Simulation summary

When AuGa$_{9}$ in No. 155 is calculated with r2SCAN meta-GGA, the mean absorption of a small sphere in water from 700 to 1350 nm is 1.6 μm² per μm³ and the mean absorption of a small sphere in water from 400 to 700 nm is 6.6 μm² per μm³. When ordered PbBr$_{0.5}$Cl$_{1.5}$ in No. 160 is calculated with r²SCAN+rVV10, the lowest optical vibration is 31 cm⁻¹ and the top vibration frequency is 198 cm⁻¹. When TaCoP in No. 62 is calculated with r2SCAN meta-GGA, the largest atomic moment is 0.71 μB, the magnetisation is 0.23 T, the size of the spin polarisation at Fermi level is 12 % and the lead of parallel spins over the best other order is 19 meV per magnetic atom. When MgRhH$_{2}$ in No. 123 (wavelength: 633, thickness: 10) is calculated with r²SCAN+rVV10, from the optical spectrum, the plasma energy of the free electrons is 6.13 eV. When Li$_{2}$SO$_{4}$ in No. 87 is calculated with r²SCAN+rVV10, the static dielectric constant is 3.7. In the lab, TiFe (Pm-3m) shows a formation enthalpy of -45 kJ/mol, or -0.233 eV per atom (at 298 K, by solution calorimetry). When TiFe in No. 221 is calculated with r2SCAN meta-GGA, the formation energy is -0.23 eV/atom. We ran r2SCAN meta-GGA on GdZrIr$_{2}$H$_{4}$ in No. 38 (remark: the magnetic order is undecided) and found that its magnetic moment is 0.00 μB/atom. We ran r²SCAN+rVV10 on Tl2I4O3 in Cm and found that its computed least direct gap is 1.86 eV. When Na$_{2}$BeSiO$_{4}$ in No. 82 (temperature: 300) is calculated with Boltzmann equation in PET-MAD, on a structure that the potential relaxed and DFT didn't, the mean lattice thermal conductivity at 300 K by the Boltzmann equation in a learned potential is 4.39 W/(m K), the lattice thermal conductivity in its best direction at 300 K by the Boltzmann equation in a learned potential is 4.80 W/(m K), the lattice thermal conductivity in its worst direction at 300 K by the Boltzmann equation in a learned potential is 3.57 W/(m K), the ratio of the best direction's lattice thermal conductivity to the worst's at 300 K by the Boltzmann equation in a learned potential is 1.34, the mean lattice thermal conductivity with one isotope of each element at 300 K by the Boltzmann equation in a learned potential is 4.39 W/(m K) and the mean width of the phonons, as a share of their frequency, at 300 K by the Boltzmann equation in a learned potential is 4.1 %. When SrTa2O6 in Pnma is calculated with r2SCAN meta-GGA, the density is 7.63 g/cm³, the energy above competing phases is -30 meV/atom and the cohesive energy is 7.16 eV/atom. In the lab, CdSiAs2 (I-42d) shows a band gap of 1.55 eV (chalcopyrite). We ran DD-r²SCANH with spin-orbit coupling on chalcopyrite CdSiAs2 in I-42d and found that its computed band gap is 1.45 eV. We ran r2SCAN meta-GGA on Y$_{2}$Pt$_{4}$CdIn in No. 123 and found that its magnetic moment is 0.00 μB/atom. We ran optB86b-vdW on K$_{2}$CaH$_{2}$I$_{2}$ in No. 139 and found that its volume is 28.2 Å³/atom. We ran r2SCAN meta-GGA on Ca$_{2}$Pt$_{2}$Be in No. 71 and found that its volume is 19.5 Å³/atom. As measured, CuCl (F-43m) has a cohesive energy of 142.7 kcal/mol. As measured, CuCl (phase not stated) has a density of 4.14 g/cm³ (cubic crystals). When CuCl in No. 164 is calculated with r2SCAN meta-GGA, the density is 4.16 g/cm³, the energy above competing phases is 87 meV/atom and the cohesive energy is 3.12 eV/atom. We ran PET-OMAD, harmonic (on a structure that the potential relaxed and DFT didn't) on NaInSiTe4 in I-4 (element: In) and found that its lowest optical phonon at Γ (negative if imaginary) by a learned potential is 39 cm⁻¹, its highest phonon at Γ without the LO shift by a learned potential is 349 cm⁻¹, its lowest phonon among the waves that double the cell (negative if imaginary) by a learned potential is 7 cm⁻¹, its most imaginary phonon (negative, or 0 if there is none) by a learned potential is -10 cm⁻¹ and its top of the phonon spectrum by a learned potential is 364 cm⁻¹. When KIBrCl in No. 12 is calculated with r²SCAN+rVV10, the lowest optical vibration at Γ is 36 cm⁻¹ and the highest vibration at Γ, with the longitudinal shift is 241 cm⁻¹. We ran r2SCAN meta-GGA on LiPdSn$_{2}$ in No. 225 and found that its volume is 19.0 Å³/atom. We ran rev-vdW-DF2 on LiBiTe$_{2}$ in No. 166 and found that its formation energy is -0.53 eV/atom. When RbH$_{2}$IBr$_{2}$ in No. 8 is calculated with r²SCAN+rVV10, the formation energy is -0.75 eV/atom. We ran r2SCAN meta-GGA on Sr3ZnTa2O9 in P4/mmm and found that its density is 6.94 g/cm³, its energy above competing phases is 62 meV/atom, its cohesive energy is 6.26 eV/atom and its states at Fermi level is 0.05 per eV per atom. We ran r²SCAN with the coupling to phonons on Nb$_{6}$SnSb in No. 200 and found that its Sommerfeld coefficient γ in r2SCAN is 69.24 mJ/(mol K²). We ran r2SCAN meta-GGA on RhPtPbSb in No. 156 and found that its formation energy is -0.36 eV/atom. When CeThOs$_{4}$B$_{4}$ in No. 22 is calculated with r2SCAN meta-GGA, the volume is 15.1 Å³/atom.